DFT-r2SCAN predicts that rubidium azide (P4/mmm, no. 123) (-1.5% equibiaxial strain in (100)) has a calculated electronic band gap of 4.21 eV.
AM05 predicts that TaWVRu (F-43m, no. 216) has a N(E) within ~0.2 eV of EF of 0.629 states/eV per atom and an average Fermi velocity of 3.024 10⁵ m/s.
DFT (LDA) predicts that Ca2MgC3N6 (C2/m, no. 12) has a heat of formation of -0.97 eV per atom.
DFT-PBE predicts that antifluorite disodium telluride has a volume per atom of 33.4 A^3/atom. In the lab, Na2Te (Fm-3m) shows a volume of 32.42 Å³/atom (diffraction).